Calculated properties

Within PET-OMat-S (machine-learned potential), tetragonal Mn₆FePtN₂ (P4/mmm, tetragonal) is found to have an average volume per atom of 11.5 Å³/atom.

orthorhombic Li₂FeCrF₇ (Imm2, orthorhombic) was studied in PBE+U, where its unit cell dimension a equals 7.443 angstrom, its lattice constant b equals 10.80 angstrom and its c-axis length equals 6.979 angstrom.

low quartz (silicon dioxide) (under biaxial strain of -0.5% in the (0001) plane) was studied in HSE06@PBE, where its theoretical band gap equals 7.72 eV. Experiment gives unstrained SiO2 (α-quartz, P3121) a band gap of 8.9 eV.

Ni2HgSe3 (P-3m1) was studied in PET-OMat-S (machine-learned potential), where its average volume per atom equals 19.8 Å³/atom.

trigonal TiMoSSe₃ (P3m1, trigonal) was studied in PBE+D3(BJ), where its density of states N(E) averaged over approximately E_F ± 0.4 eV equals 0.271 states/eV per atom.

orthorhombic ordered Sn₀.₂₅Si₀.₇₅O₂ (Immm, orthorhombic) was studied in hybrid DFT (HSE06), where its theoretical band gap equals 5.36 eV.

hexagonal ScAg₂ (P6/mmm, hexagonal) (under an applied pressure of 3 GPa) was studied in revTPSS, where its density of states N(E) averaged over approximately E_F ± 0.2 eV equals 0.915 states/eV per atom and its average Fermi velocity equals 4.167 10⁵ m/s.

Within DFT (r2SCAN), tetragonal Ba₂ScNbO₆ (P4/mmm, tetragonal) is found to have a theoretical E_g (direct) of 1.010 eV.

trigonal elemental selenium (P3₂21, trigonal) was studied in DFT (r2SCAN) (remark: doubtful: it relaxed to a cell whose proportions differ from the given one's by over 8%), where its compression modulus equals 14 GPa. Experimentally, it has a bulk modulus of 7.9 GPa (298 K, isothermal, crystalline).

Within DFT (PBE), rhombohedral Ag₂Nb₂O₃Se₃ (R3, rhombohedral) (under an applied pressure of 16 GPa) (remark: doubtful) is found to have a density of states N(E) averaged over approximately E_F ± 0.2 eV of 0.273 states/eV per atom.

hexagonal Pt₃Pd₃GeSi₂ (P6̄2m, hexagonal) (under biaxial strain of +1.2% in the (0001) plane) was studied in DFT (r2SCAN), where its density of states N(E) averaged over approximately E_F ± 0.2 eV equals 0.179 states/eV per atom, its strain energy equals 2.893 meV/atom and its half-trace of the in-plane stress tensor (compression negative) equals 2.397 GPa.

Within PBE+D3(BJ), trigonal InAl₃N₃As (P3m1, trigonal) (constrained to the InGa₃N₃As lattice) is found to have a density of states N(E) averaged over approximately E_F ± 0.2 eV of 0.113 states/eV per atom.

BaSnZr2O6 (Amm2) was studied in MACE-MPA-0 (machine-learned potential) (remark: without LO-TO splitting), where its ω_max(Γ) equals 693 cm⁻¹.

NbWTe4 (P-6m2) was studied in rev-vdW-DF2, where its average volume per atom equals 26.0 Å³/atom.

Co5Ru3 (P-6m2) was studied in PW91 (remark: doubtful: it includes the strain energy of another functional's geometry), where its formation energy per atom equals 0.13 eV atom⁻¹.

Within DFT (r2SCAN), rhombohedral Cs₄BaBr₆ (R3̄c, rhombohedral) (+3.6% strain along the [112̄0] axis, no transverse cell relaxation) is found to have a CBM effective mass of 0.40 m_0.

trigonal Sn₃N₄ (tin(IV) nitride) (P31c, trigonal) was studied in LAK, where its theoretical band gap equals 0.77 eV. When Sn3N4 (γ, spinel, Fd-3m) is measured, the band gap is 1.55 eV.

An atomically thin sheet of Bi₄Sb₂Te₉ was studied in DFT (PBEsol), where its CBM effective mass equals 0.09 m_0.

Within DFT (PBE), orthorhombic Mo₂IrCu (Pmm2, orthorhombic) (under an applied pressure of 8 GPa) is found to have a D(E_F) of 0.671 states/eV per atom and an average Fermi velocity of 4.080 10⁵ m/s.

Within SevenNet-0 (machine-learned potential), orthorhombic La₂ScAl₃O₉ (Cmmm, orthorhombic) (remark: without LO-TO splitting) is found to have an ω_max(Γ) of 804 cm⁻¹.

trigonal HfTe₂ (hafnium(IV) telluride) (P3̄m1, trigonal) was studied in optB88-vdW, where its average volume per atom equals 31.6 Å³/atom.

monoclinic Au₃AgSb (P2/m, monoclinic) was studied in DFT (PBEsol), where its mean bond length between the Ag site and its 11 nearest neighbours equals 3.043 angstrom.

An atomically thin sheet of CdCl₂ (cadmium(II) chloride) was studied in DFT (PBE), where its CBM effective mass equals 0.48 m_0.

Within PET-MAD-S 1.6+D3(BJ) (machine-learned potential), β-cuprous chloride (remark: without LO-TO splitting) is found to have an ω_max(Γ) of 280 cm⁻¹. Measurements on CuCl (F-43m) find a highest zone-centre phonon of 173 cm⁻¹ (single crystal, 80 K, Raman).

Within DFT (PBEsol), BaNbSb2 (I4/mmm) is found to have a C44 of 32.19 GPa, a Poisson's ratio (Voigt–Reuss–Hill average) of 0.281, a speed of sound (longitudinal, polycrystalline) of 3.818 km/s, a polycrystalline transverse sound velocity of 2.108 km/s and an elastic-constant Debye temperature T_D of 227.8 K.

elpasolite (dipotassium sodium aluminum hexafluoride) (under biaxial strain of +1% in the (110) plane) was studied in HSE06@PBE, where its theoretical band gap equals 9.31 eV.

Within PET-OMat-S (machine-learned potential), orthorhombic CdAl₁₁ (Amm2, orthorhombic) is found to have a formation energy per atom of 0.06 eV atom⁻¹.

Within DFT (PBE), GeO2 (I-4m2) is found to have a mass density of 3.295 g/cm^3, a unit cell dimension a of 9.085 angstrom and a c-axis length of 5.111 angstrom. Measurements on GeO2 (phase not stated) find a density of 4.28 g/cm³.

rhombohedral CuCdSn₂O₆ (R3, rhombohedral) was studied in DFT (PBEsol) (remark: doubtful: the run may have ended in a false, metastable or unconverged electronic or spin state), where its density of states N(E) averaged over approximately E_F ± 0.2 eV equals 0.638 states/eV per atom and its max. atomic spin moment m_s equals 0.000 μB.

orthorhombic HfTaTi₂Si₄ (Pmm2, orthorhombic) (under an applied pressure of 9 GPa) was studied in DFT (PBE), where its density of states N(E) averaged over approximately E_F ± 0.2 eV equals 0.548 states/eV per atom.

orthorhombic ordered Zn₀.₂₅Cd₀.₇₅S (Amm2, orthorhombic) (ordered, space group Ima2) was studied in DFT (PBEsol), where its theoretical band gap equals 0.97 eV.

Within PBE0, tetragonal Li₂MgZrO₄ (I4̄m2, tetragonal) (uniaxially strained by +1.6% along [001]) is found to have a theoretical band gap of 5.46 eV.